1. strontium magnesium sulfide SrMg3S4 (P4/mmm): PBEsol E_f -1.5 eV per atom
2. ordered Hf0.5Ti0.5Rh3 (P4/mmm): r²SCAN+SOC D(E) averaged from about 0.2 eV below to about 0.2 eV above E_F 0.858 states/eV per atom
3. Ta2WS2Se4 (Cm): r²SCAN+D3(BJ) V/N 21 Å^3/atom
4. Hg4SeTe3 (I-42m): HSE06 V/N 34 Å^3/atom
5. HfIn2Tl intermetallic (I-4m2): OFR2 calculated VBM–CBM gap 0.0 eV
6. MgCo intermetallic (P4/mmm): HSE06 magnetic moment 0.9 μB per atom
7. Sc3CoAl3Sn2 (P-62m): r2SCAN V/N 19 Å^3/atom
8. AlIn5N3P3 (P3m1), [0001], [1-100] shear strain component = +5.4%: PBEsol lowest ω_opt(Γ) (< 0 if imaginary) 32.48 1/cm
9. ordered AgBr1.5Cl0.5 (Pm): HSE06+D3(BJ) V/N 26 Å^3/atom
10. scandium aluminum silicide Sc3AlSi2 (Immm): r2SCAN V/N 19 Å^3/atom
11. Sc4CB (P2/m), constrained to the Sc4CN lattice: HSE06 D(E) averaged from about 0.2 eV below to about 0.2 eV above E_F 0.595 states/eV per atom
12. La4Mg3Ga intermetallic (R-3m), at p = 1 GPa: WC calculated VBM–CBM gap 0.0 eV
13. cubic calcium stannate: PBEsol shear modulus (VRH average) 87.77 GPa, Hill-averaged Young's modulus 223.0 GPa, stiffness matrix element C11 321.1 GPa, stiffness matrix element C12 82.22 GPa, stiffness matrix element C44 71.28 GPa; vs experiment: CaSnO3 (Pnma): shear modulus 88 GPa (powder, ultrasonic interferometry)
14. Hf4N2AsTe (P-6m2), constrained to the Hf4C2AsTe lattice: HSE06 calculated VBM–CBM gap 0.0 eV
15. Zn6SeTe5 (Pmm2): r²SCAN+rVV10 E_f -0.6 eV per atom
16. indium tin antimonide In4SnSb (P4/mmm): PBEsol D(E) averaged from about 0.2 eV below to about 0.2 eV above E_F 0.472 states/eV per atom, stiffness matrix element C11 46.66 GPa, stiffness matrix element C12 51.63 GPa, stiffness matrix element C13 47.79 GPa, stiffness matrix element C33 53.45 GPa, stiffness matrix element C44 6.06 GPa